{"compound": "V2B2C", "space_group": "Cmcm", "method": "GGA-PBE", "volume [A^3/atom]": 8.2}
{"compound": "orthorhombic Y₂Co₄SiGe", "space_group": "Amm2, #38", "system": "no spin", "method": "r²SCAN", "volume [A^3/atom]": 15.5}
{"compound": "WNi5Al4", "space_group": "P4/mmm", "method": "PET-MAD-S 1.6 (machine-learned potential)", "volume [A^3/atom]": 11.9}
{"compound": "BaSrSnBiO6", "space_group": "F-43m", "method": "r²SCAN", "volume [A^3/atom]": 15.2}
{"compound": "monoclinic Lu₃ZrRu₄", "space_group": "C2/m, #12", "method": "MACE-MPA-0 (machine-learned potential)", "volume [A^3/atom]": 18.3}
{"compound": "epsilon-niobium nitride", "method": "SCAN", "volume [A^3/atom]": 10.8, "observed": "NbN (Fm-3m): volume 10.57 Å³/atom (diffraction)"}
{"compound": "Ti4Al2CN", "space_group": "P-31m", "system": "at 10 GPa", "method": "PET-OMAD-S (machine-learned potential)", "volume [A^3/atom]": 12.4}
{"compound": "tetragonal AgBGeSe₄", "space_group": "I4̄, #82", "method": "r²SCAN", "volume [A^3/atom]": 23.4}